DFT results

Q: What does PBEsol give for ordered W0.5Mo0.5N [P-6m2, No. 187] (-1.2% (0001) biaxial strain)?
A: The lattice constant a is 2.798 Å, the lattice constant c is 22.94 Å, the density is 13.15 g/cm³, the mean distance to the nearest neighbour is 2.153 Å, the shortest distance from N to its first shell of neighbours is 2.142 Å and the longest distance from N to its first shell of neighbours is 2.176 Å.

In the lab, unstrained ScMn6Ge6 (P6/mmm) shows a = 5.177, c = 8.084 Å.
Q: What does PBE give for ScMn6Ge6 [P6/mmm] (+1% uniaxial strain along [1-100])?
A: The lattice constant a is 5.159 Å, the lattice constant c is 8.085 Å, the density is 7.264 g/cm³, the mean distance to the nearest neighbour is 2.539 Å, the shortest distance from Ge to its first shell of neighbours is 2.502 Å and the longest distance from Ge to its first shell of neighbours is 2.738 Å.

Experiment gives KAuC2N2 (R-3) a = 7.303, c = 26.357 Å and a density of 3.452 g/cm³ (298 K).
Task: estimate the r2SCAN result for KAuC2N2 [R-3, No. 148].
Answer: lattice constant a 7.209 Å, lattice constant c 26.64 Å, density 3.590 g/cm³ and mean distance to the nearest neighbour 1.578 Å

Task: estimate the PBEsol result for La2Au4GaSb [R-3m] (+1.2% biaxial strain in the (10-10) plane).
Answer: lattice constant a 4.977 Å, lattice constant c 24.54 Å, density 11.72 g/cm³, mean distance to the nearest neighbour 2.896 Å, shortest distance from La to its first shell of neighbours 2.956 Å and longest distance from La to its first shell of neighbours 3.620 Å

Q: What does r2SCAN give for an atomically thin sheet of ordered InCl0.5Br0.5?
A: The lattice constant a is 4.460 Å, the mean distance to the nearest neighbour is 2.870 Å, the height between the outermost atoms is 3.532 Å, the shortest distance from Cl to its first shell of neighbours is 2.835 Å and the longest distance from Cl to its first shell of neighbours is 3.230 Å.

When unstrained NbB2 (AlB2 type, P6/mmm) is measured, a = 3.11, c = 3.268 Å. When unstrained NbB2 (hexagonal, P6/mmm) is measured, the density is 6.97 g/cm³.
Task: estimate the PBEsol result for AlB2-type niobium diboride [P6/mmm, No. 191] (+1% axial strain in the [0001] direction).
Answer: lattice constant a 3.087 Å, lattice constant c 3.324 Å, density 6.933 g/cm³, mean distance to the nearest neighbour 2.000 Å, shortest distance from Nb to its first shell of neighbours 2.437 Å and longest distance from Nb to its first shell of neighbours 2.437 Å

Q: What does PBE give for Pb2SSe [R-3m]?
A: The lattice constant a is 4.321 Å, the lattice constant c is 21.17 Å, the density is 7.644 g/cm³, the mean distance to the nearest neighbour is 3.037 Å and the shortest distance from Pb to another atom is 3.017 Å.

Task: estimate the PBE result for In3NPAs [Cm, No. 8].
Answer: lattice constant a 13.48 Å, lattice constant b 4.040 Å, lattice constant c 5.681 Å, density 5.497 g/cm³, mean distance to the nearest neighbour 2.346 Å and β of the conventional cell 114.9 °